## sylvanite AuAgTe4
DFT (r2SCAN) results
elastic stiffness coefficient c44: 15.0 GPa
elastic stiffness coefficient c66: 23.0 GPa

## monoclinic lanthanum orthophosphate
LAK results
a-axis length: 6.558 Å
unit-cell parameter b: 7.139 Å
c-axis length: 8.352 Å
unit-cell angle β: 126.46 degrees
experimental value: a = 6.839, b = 7.075, c = 6.508 Å (monazite, P21/n setting, powder XRD, on the paper's own axes)

## orthorhombic beryllium aluminum oxide in Pnma
r2SCAN0 results
elastic stiffness coefficient c33: 563 GPa
elastic stiffness coefficient c44: 158 GPa
elastic stiffness coefficient c66: 158 GPa

## tetragonal ZnEu2Ge2OS6 in P-421m
DFT (r2SCAN) results
formation energy per atom: -1.42 eV/atom

## cubic In3Ce in Pm-3m
optB86b-vdW results
cell volume per atom: 25.4 Å^3/atom
experimental value: volume = 25.80 Å³/atom (diffraction)

## O3-VLiO2
SCAN results
formation energy per atom: -2.60 eV/atom

## CuSO4·5H2O in P-1
PBE0 results
cell volume per atom: 8.8 Å^3/atom
experimental value: volume = 8.55 Å³/atom (295 K, diffraction)

## hexagonal copper monoselenide
DFT (LDA) results
cell volume per atom: 18.7 Å^3/atom
experimental value: volume = 19.31 Å³/atom (diffraction)

## rock-salt KBr in Fm-3m
HSEsol results
static dielectric constant ε_0: 5.0
experimental value: static permittivity = 4.9

## tetragonal InCsCl3 in I4/m
r2SCAN+D3 results
a-axis length: 16.933 Å
c-axis length: 11.019 Å

## Sm2Ti2O5S2 in I4/mmm
DFT (PBE) results
formation energy per atom: -2.90 eV/atom

## ceria (cerium dioxide)
HSEsol results
bulk modulus B: 221 GPa
experimental value: bulk modulus = 220 GPa (fluorite)

## orthorhombic chromium arsenide
r2SCAN+D3 results
cell volume per atom: 16.4 Å^3/atom
experimental value: volume = 15.57 Å³/atom (diffraction)

## tetragonal BiOI in P4/nmm, on the r2SCAN+rVV10 structure
HISS results
calculated VBM–CBM gap: 2.66 eV
experimental value: band gap = 1.8 eV

## orthorhombic AlLa in Cmcm
DFT (r2SCAN) results
energy required to separate the solid into free neutral atoms: 4.23 eV/atom

## bismuthinite (bismuth(III) sulfide), structure relaxed with r2SCAN+rVV10
DFT (PBEsol) results
remark: on the structure from r²SCAN+rVV10, of the electrons alone, at long wavelengths
refractive index: 3.74
birefringence magnitude: 0.557

## B2 cesium chloride
DFT (r2SCAN) results
cell volume per atom: 35.5 Å^3/atom
experimental value: volume = 34.84 Å³/atom (diffraction)

## cubic CaZrO3 in Pm-3m
DFT (r2SCAN) results
a-axis length: 4.112 Å
experimental value: a = 4.02 Å (diffraction)

## orthorhombic ZrGeTe4 in Cmc21
SCAN results
formation energy per atom: -0.56 eV/atom

## orthorhombic Ba5B3O9F in Pnma, using the r²SCAN-relaxed structure
r2SCANh results
calculated direct band gap: 5.45 eV
experimental value: optical gap = 5.3 eV (orthorhombic, Sr5(BO3)3F type, single crystal, 300 K, optical absorption)

## alpha-tungsten hexachloride
HSE06, corrected for spin-orbit coupling results
formation energy per atom: -0.88 eV/atom
experimental value: formation enthalpy = -602.5 kJ/mol (298 K)

## tetragonal AlNdGe in I41md
vdW-DF-cx results
longitudinal elastic wave velocity: 5.11 km s⁻¹
transverse sound velocity v_t: 3.07 km s⁻¹
Debye characteristic temperature: 360 K

## orthorhombic indium vanadate in Cmcm, using the r²SCAN-relaxed structure
CAM-B3LYP results
calculated direct band gap: 7.85 eV

## Sm2Mn3Sb4S12 in C2/m
revPBE results
formation energy per atom: -0.74 eV/atom

## orthorhombic ZnGdCsTe3 in Cmcm
RPBE results
cell volume per atom: 41.0 Å^3/atom
experimental value: volume = 35.98 Å³/atom (153 K, diffraction)

## orthorhombic barium magnesium fluoride in Cmc21
hybrid DFT (HSE06) results
polycrystalline shear modulus G: 31.4 GPa
E_iso: 80.4 GPa
effective isotropic Poisson ratio: 0.280
elastic stiffness coefficient c11: 134 GPa
elastic stiffness coefficient c12: 35.2 GPa
elastic stiffness coefficient c13: 66.3 GPa
experimental value: shear modulus = 33.18 GPa (orthorhombic, 293 K, Hill average of measured single-crystal constants, ultrasonic pulse), Poisson's ratio = 0.269 (orthorhombic, 293 K, Hill average of single-crystal constants, ultrasonic pulse)

## orthorhombic Ho2Ba3P4S16 in Pbcn, using the r²SCAN-relaxed structure
G₀W₀@HSE06 results
remark: 4f levels left out
calculated direct band gap: 4.38 eV

## orthorhombic ZnErCsTe3 in Cmcm
revTPSS results
remark: 4f levels left out
calculated direct band gap: 1.41 eV
experimental value: band gap = 2.12 eV (orthorhombic, approximate)

## perovskite barium tin oxide
B3LYP results
Debye characteristic temperature: 500 K
experimental value: Debye temperature = 522 K (cubic, ceramic, from elastic constants)

## hP12-WB2 in P63/mmc
rev-vdW-DF2 results
polycrystalline shear modulus G: 222 GPa
E_iso: 543 GPa
effective isotropic Poisson ratio: 0.222
elastic stiffness coefficient c11: 596 GPa
elastic stiffness coefficient c12: 149 GPa
elastic stiffness coefficient c13: 194 GPa

## orthorhombic barium orthosilicate in Pnma
DFT (LDA) results
a-axis length: 7.391 Å
unit-cell parameter b: 5.677 Å
c-axis length: 10.056 Å
experimental value: a = 7.513, b = 5.772, c = 10.225 Å (diffraction, on the paper's own axes)

## zinc-blende aluminum arsenide
DFT (r2SCAN) results
static dielectric constant ε_0: 10.1
experimental value: static permittivity = 10.06 (300 K)